Computed values

CaIrPtSi2 (space group I-4m2)
functional: HSE12
cell volume per atom: 16.6 Å³/atom

CsZnI<sub>3</sub> (space group Cmc2<sub>1</sub>)
functional: DFT-PBEsol
cell volume per atom: 42.2 Å³/atom

Ni<sub>5</sub>Ag (space group P4/mmm)
functional: DFT-r2SCAN
cell volume per atom: 11.7 Å³/atom

HfPdCu4 (space group F-43m)
functional: DFT-HSE06
cell volume per atom: 13.6 Å³/atom

Co<sub>3</sub>NiCu<sub>8</sub> (space group P-3m1)
functional: DFT-PBEsol
cell volume per atom: 11.0 Å³/atom

SrAg<sub>2</sub>Se<sub>2</sub> (space group P-3m1)
functional: DFT-PBEsol
cell volume per atom: 23.7 Å³/atom

Ti<sub>3</sub>Co<sub>2</sub>Ga (space group P4/mmm)
functional: MS-B86bl
cell volume per atom: 13.9 Å³/atom

gamma′-NbCo<sub>3</sub>
functional: DFT-PBEsol
cell volume per atom: 11.5 Å³/atom

Ga<sub>4</sub>Sb<sub>3</sub>P (space group P-43m), uniaxial strain ∥ [111]: -4.5%
functional: LAK
cell volume per atom: 27.2 Å³/atom

BaSbAuTe<sub>3</sub> (space group P2<sub>1</sub>/m)
functional: DFT-r2SCAN
cell volume per atom: 33.8 Å³/atom

Cr<sub>2</sub>MoVN<sub>4</sub> (space group P3m1), (0001) biaxial strain, ε = +2.4%
functional: TM
cell volume per atom: 9.0 Å³/atom

MgFeNi₂C (space group P4/mmm, #123), uniaxial strain ∥ [100]: -0.5%
functional: DFT-PBEsol
cell volume per atom: 10.6 Å³/atom

TiNbCAs (space group P-6m2)
functional: DFT-PBEsol
cell volume per atom: 13.4 Å³/atom

Ca<sub>3</sub>Zn<sub>2</sub>Ga (space group P4/mmm), (100) biaxial strain, ε = -0.5%
functional: PET-OMAD-S (machine-learned potential)
cell volume per atom: 23.5 Å³/atom

tetragonal SrTiO3 (space group I4/mcm)
functional: vdW-DF3-opt2
cell volume per atom: 11.9 Å³/atom
measured: volume = 11.84 Å³/atom (diffraction)

HfTiNbZn (space group P4mm)
functional: DFT-HSE06
cell volume per atom: 18.0 Å³/atom

SrZnAsI (space group R-3m)
functional: HSE06+D3
cell volume per atom: 30.1 Å³/atom

Li<sub>2</sub>AgCu<sub>2</sub> (space group I4/mmm)
functional: HSEsol
cell volume per atom: 13.3 Å³/atom

MgCd<sub>2</sub>O<sub>3</sub> (space group P-3m1)
functional: DFT-PBEsol
cell volume per atom: 11.8 Å³/atom

ScAlSn (space group I4/mmm)
functional: DFT-PBEsol
cell volume per atom: 20.5 Å³/atom

Zn2ZrTi (space group P4mm)
functional: PET-OMAD-S (machine-learned potential)
cell volume per atom: 16.6 Å³/atom

Ti5NbC3N3 (space group P3m1)
functional: GFN1-xTB (tight binding)
cell volume per atom: 9.0 Å³/atom

FePt<sub>2</sub>In (space group P4/mmm)
functional: PET-OMat-S (machine-learned potential)
remark: not the ground state
cell volume per atom: 16.0 Å³/atom

Zn2GaAl (space group C2/m)
functional: HSE03
cell volume per atom: 16.2 Å³/atom

TiNbAl<sub>4</sub> (space group F-43m)
functional: DFT-r2SCAN
cell volume per atom: 15.7 Å³/atom

CdHg<sub>4</sub>Te<sub>5</sub> (space group I-4m2)
functional: vdW-DF-cx
cell volume per atom: 35.2 Å³/atom

PbGe<sub>7</sub> (space group P-4m2)
functional: DFT (LDA)
cell volume per atom: 23.6 Å³/atom

Nb<sub>2</sub>PtAl<sub>3</sub> (space group Cmmm), (001) biaxial strain, ε = +2%
functional: DFT-HSE06
cell volume per atom: 16.0 Å³/atom

Nb<sub>3</sub>MoO<sub>6</sub> (space group R3)
functional: PET-OMat-S (machine-learned potential)
cell volume per atom: 11.9 Å³/atom

W<sub>2</sub>NiB<sub>2</sub> (space group Immm)
functional: PET-OMAD-S (machine-learned potential)
cell volume per atom: 10.2 Å³/atom

In<sub>2</sub>SnBi<sub>2</sub> (space group C2/m)
functional: DFT-r2SCAN
cell volume per atom: 29.7 Å³/atom

RbBaHgSb (space group F-43m)
functional: MS2
cell volume per atom: 37.3 Å³/atom